Calculated properties

1. Ni2PbGe in Pbcm: r²SCAN V/N 16.0 A^3/atom
2. zinc-blende ZnPo: r2SCAN+rVV10 V/N 31.1 A^3/atom; vs lab value: volume 31.39 Å³/atom (diffraction)
3. AlBaHSi in P3m1: r²SCAN V/N 21.2 A^3/atom
4. Ba2Cr2F11Tl in I4/mmm: r2SCAN+U V/N 16.7 A^3/atom
5. perovskite GaO3Y, non-spin-polarized: r2SCAN+U V/N 11.0 A^3/atom
6. B11 AuTi in P4/nmm: r²SCAN V/N 16.8 A^3/atom; vs lab value: AuTi (Pm-3m): volume 17.23 Å³/atom (diffraction)
7. CaSc2O4 in Pnma: SCAN V/N 11.7 A^3/atom; vs lab value: volume 11.80 Å³/atom (diffraction)
8. magnesium nickel hydride in Imm2: r²SCAN V/N 9.3 A^3/atom; vs lab value: Mg2NiH4 (C2/m): volume 9.81 Å³/atom (diffraction)